When Au_Mg (site 2 of 2) in ordered Mg0.5Hg0.5S (space group Cm) (1 in every 8 substituted) is calculated with r2SCAN+D3(BJ)-ATM (remark: doubtful), the computed largest energy gap near the Fermi level is 0.768 eV.
We ran DD-r2SCANH on MgZrNb2O8 (space group C2) and found that its computed largest energy gap near the Fermi level is 5.509 eV and its computed energy gap between occupied and unoccupied states is 5.509 eV.
When S substituting for O (6-fold site) in Ca4O3F2 (space group C2/m) (1 in 9) is calculated with DD-r2SCANH, the computed largest energy gap near the Fermi level is 6.577 eV and the computed energy gap between occupied and unoccupied states is 6.577 eV.
We ran DSH on V_Mn (q = 0) in Mn2SCl2 (space group C2/m) (30-atom supercell) and found that its computed largest energy gap near the Fermi level is 3.042 eV, its computed energy gap between occupied and unoccupied states is 1.308 eV, its total magnetic moment per cell is 3 μB and its maximum atom-resolved spin moment is 4.649 μB.
When V_F (q = 0) in BaSrCu2S2F2 (space group P4mm) (32-atom supercell) is calculated with RS-DDH, the computed largest energy gap near the Fermi level is 1.250 eV, the computed energy gap between occupied and unoccupied states is 1.103 eV and the maximum atom-resolved spin moment is 0.041 μB.
We ran DFT-HSE06 on Re_W in calcium wolframate (space group C2/c) (1 in every 4 substituted) and found that its computed largest energy gap near the Fermi level is 2.972 eV, its computed energy gap between occupied and unoccupied states is 2.129 eV and its total magnetic moment per cell is 1 μB.
We ran DD-r2SCANH on Mo_Si in BaSiP2O8 (space group C2/m) (1 in every 4 substituted) (remark: doubtful) and found that its computed largest energy gap near the Fermi level is 4.489 eV.
We ran DFT-PBEsol on Zn substituting for Zr in monoclinic ZrO2 (space group P21/c) (1 in 8) and found that its computed largest energy gap near the Fermi level is 3.511 eV and its computed energy gap between occupied and unoccupied states is 0.000 eV. In the lab, undoped ZrO2 (P21/c) shows a band gap of 5.5 eV.